Calculated properties

At the MACE-MPA-0 (machine-learned potential) level, SrPbNb2O6 (space group P4/mmm) (remark: without LO-TO splitting) shows a highest Γ-point phonon frequency of 535 cm-1.

According to MACE-MPA-0 (machine-learned potential), a sheet of MgO (remark: without LO-TO splitting) has a highest Γ-point phonon frequency of 489 cm-1.

According to PET-OMAD-S (machine-learned potential), Ga2InN2Sb (space group P3m1, no. 156) (remark: without LO-TO splitting) has a highest Γ-point phonon frequency of 604 cm-1.

At the LDA level, ordered CdS0.5Te0.5 (space group P3m1, no. 156) (biaxially strained by +3% in the (0001) plane) (remark: without LO-TO splitting) shows a highest Γ-point phonon frequency of 259 cm-1.

According to PBEsol, AlScLa2O6 (space group P4/mmm, no. 123) (remark: without LO-TO splitting) has a highest Γ-point phonon frequency of 747 cm-1.

According to PBE, ordered Sn0.5Ge0.5Se0.5Te0.5 (space group R3m, no. 160) (ε_[0001] = +1%, uniaxial) (remark: without LO-TO splitting) has a highest Γ-point phonon frequency of 167 cm-1.

At the PBEsol level, NaF (space group Fm-3m, no. 225) (same cell size and shape as AgF) (remark: without LO-TO splitting) shows a highest Γ-point phonon frequency of 148 cm-1. In experiments on unstrained NaF (Fm-3m), the highest zone-centre phonon is 250.5 cm⁻¹.

At the MACE-MPA-0+D3(BJ) (machine-learned potential) level, NiRuSi2 (space group P21, no. 4) (remark: without LO-TO splitting) shows a highest Γ-point phonon frequency of 403 cm-1.

According to LDA, AlBNSb (space group P3m1, no. 156) (remark: without LO-TO splitting) has a highest Γ-point phonon frequency of 890 cm-1.

At the PBEsol level, ordered SnZr0.5Ti0.5O3 (space group Pmm2, no. 25) (same cell size and shape as Pb2ZrTiO6) (remark: without LO-TO splitting) shows a highest Γ-point phonon frequency of 734 cm-1.

At the PBE level, PbFCl-type SrFBr (remark: without LO-TO splitting) shows a highest Γ-point phonon frequency of 278 cm-1.

According to SevenNet-l3i5 (machine-learned potential), BaPt2Te3 (space group P41212) (remark: without LO-TO splitting) has a highest Γ-point phonon frequency of 211 cm-1.

At the PBEsol level, ordered SrZr0.5Ti0.5O3 (space group Fm-3m, no. 225) (same cell size and shape as Ba2ZrTiO6) (remark: without LO-TO splitting) shows a highest Γ-point phonon frequency of 786 cm-1.

According to PET-OMat-S (machine-learned potential), lonsdaleite Ge (ε_[11-20] = +0.8%, uniaxial) (remark: without LO-TO splitting) has a highest Γ-point phonon frequency of 275 cm-1. In experiments on unstrained Ge (4-layer polytype, P63/mmc), the highest zone-centre phonon is 299 cm⁻¹ (powder, Raman).

According to SevenNet-l3i5 (machine-learned potential), ScInO3 (space group C2/m, no. 12) (remark: without LO-TO splitting) has a highest Γ-point phonon frequency of 628 cm-1.

At the GFN1-xTB (tight binding) level, V4ZrN5 (space group R-3m, no. 166) (remark: doubtful: it relaxed to a cell whose proportions differ from the given one's by over 8%; without LO-TO splitting) shows a highest Γ-point phonon frequency of 512 cm-1.